Computed values

## FeSi2(1 1 0) slab [Cmce], top layer Si, then Si and Si, from the bulk band edges
HSE06 results
ionization potential: 5.1 eV
measured: FeSi2 (β, Cmce): ionisation energy 4.71 eV (n-type epitaxial film, photoelectron threshold)

## In2F3(1 0 0) slab [C2/m], top layer In, then F, from the bulk band edges
r2SCAN results
ionization potential: 4.8 eV

## Ca2Ru2O7 [Ima2], (010) surface, ending in half a plane of O over half a plane of Ca2Ru2, half a plane of O and O, from the bulk band edges
HSE06 results
ionization potential: 6.4 eV

## K3AuO(1 0 0) slab [Pm-3m], top layer K2O, then KAu, from the bulk band edges
r2SCAN+rVV10 results
ionization potential: 2.6 eV

## beta-Zr2O(PO4)2(2 0 1) slab, top layer O (out of ZrO), then 2 O, OP, Zr (out of ZrO) and O, from the bulk band edges
HSE06 results
ionization potential: 9.4 eV

## AgP15(1 -1 0) slab [P-1], top layer AgP3, then 2 P, from the bulk band edges
r2SCAN+rVV10 results
ionization potential: 5.2 eV

## Mg2B2O5(1 0 -2) slab [P-1], top layer O, then O and Mg2B2O, from the bulk band edges
HSE06 results
ionization potential: 7.7 eV

## ordered BeSe0.5S0.5(1 1 0) slab [I-42d], top layer Be2SeS, then Be2SeS, from the bulk band edges
HSE06 results
ionization potential: 6.7 eV

## Sc2GeO5(1 0 0) slab [C2/c], top layer O, then ScO, GeO, ScO, O, O, ScO, GeO, ScO, O, O and ScO, from the bulk band edges
HSE06 results
ionization potential: 7.7 eV

## La3CoGaS7(11-20) slab [P6_3], top layer half a plane of S, then half a plane of Co2Ga2S2, half a plane of S, La, 2 S, S, LaS, La, La, LaS, S, 2 S, La and 2 S, from the bulk band edges
HSE06 results
ionization potential: 6.2 eV

## Cu2NiMn3O8(01-12) slab [R-3m], top layer 2 O, then NiMn, from the bulk band edges
HSE06 results
ionization potential: 5.1 eV

## SrGa2S4(0 1 1) slab [Fddd], top layer S, then 3 S, from the bulk band edges
HSE06 results
ionization potential: 7.2 eV

## ZrSe2(0001) slab [R-3m], top layer Se, then Zr, from the bulk band edges
HSE06 results
ionization potential: 6.1 eV
measured: ZrSe2 (P-3m1): ionisation energy 6.12 eV (single crystal, (001) face, photoemission)

## Y3ScO6 [R-3], (14-50) surface, ending in O over Y3O5, from the bulk band edges
r2SCAN results
ionization potential: 5.2 eV

## LuBiO4(0 1 0) slab [C2/c], top layer 2 O, then Lu, from the bulk band edges
r2SCAN results
ionization potential: 7.8 eV

## K4Mo2O6S2·3H2O(1 1 0) slab [C2/c], top layer H, then O, from the bulk band edges
HSE06 results
ionization potential: 6.5 eV

## Li2O(1 1 0) slab [Fm-3m], top layer Li2O, then Li2O, from the bulk band edges
r2SCAN results
ionization potential: 5.2 eV

## BaIn2(P2O7)2(0 1 0) slab [C2/c], top layer half a plane of O, then half a plane of Ba, 2 P, half a plane of O and 2 O, from the bulk band edges
r2SCAN results
ionization potential: 7.0 eV

## Ba2In2O5 [Pmm2], (100) surface, ending in In2O3 over Ba2O2, from the bulk band edges
r2SCAN results
ionization potential: 5.1 eV

## Ca3CoIrO6(01-12) slab [R-3c], top layer O, then Ca, from the bulk band edges
HSE06 results
ionization potential: 5.7 eV

## Zn2SnSiAs4(1 0 1) slab [I-42m], top layer Sn, then As, from the bulk band edges
HSE06 results
ionization potential: 4.7 eV

## Au2O3(1 0 1) slab [Fdd2], top layer O, then Au, from the bulk band edges
HSE06 results
ionization potential: 7.4 eV

## ordered Ge0.1875Si0.8125(1 -2 3) slab [P1], top layer Ge2Si6, then GeSi7, from the bulk band edges
HSE06 results
ionization potential: 5.2 eV

## beta-LaSc3(BO3)4(11-23) slab, top layer O, then half a plane of O, La, half a plane of B, half a plane of O, half a plane of O, BO, half a plane of Sc and O, from the bulk band edges
r2SCAN results
ionization potential: 6.7 eV

## KAlTe2(1 0 0) slab [I4/mcm], top layer Te, then KAl, from the bulk band edges
r2SCAN+rVV10 results
ionization potential: 5.7 eV

## TmWO4Cl(1 1 1) slab [P-1], top layer Tm, then O, from the bulk band edges
r2SCAN results
remark: 4f levels left out
ionization potential: 7.0 eV

## Ba3Sb2O6(0 0 1) slab [P-1], top layer Ba, then Sb, from the bulk band edges
HSE06 results
ionization potential: 4.2 eV

## Ag2GeTe3(1 1 -1) slab [Cc], top layer half a plane of Ag, then Te, from the bulk band edges
r2SCAN+rVV10 results
ionization potential: 4.9 eV

## C3H8Cl5N2NaO2Os(1 0 0) slab [P-1], top layer Cl (out of H2ClO), then H2O (out of H2ClO) and Cl, from the bulk band edges
r2SCAN+rVV10 results
ionization potential: 6.0 eV

## K2PdBr4(1 0 0) slab [P4/mmm], top layer half a plane of K, then 2 Br, from the bulk band edges
r2SCAN+rVV10 results
ionization potential: 4.8 eV

## Zr3Pd4Bi2Sb2 [I-42m], (100) surface, ending in 2 Pd over Zr3Bi2Sb2, from the bulk band edges
HSE06 results
ionization potential: 4.2 eV

## Hf7ZrO16 [P1], (110) surface, ending in 4 O over 2 O and HfZr, from the bulk band edges
r2SCAN results
ionization potential: 6.3 eV